Benchmark for C12H12N2O6 (P-1)

Volume: calculated: r2SCAN+rVV10 8.98 Å³/atom | expt.: 9.74 Å³/atom (298 K, diffraction)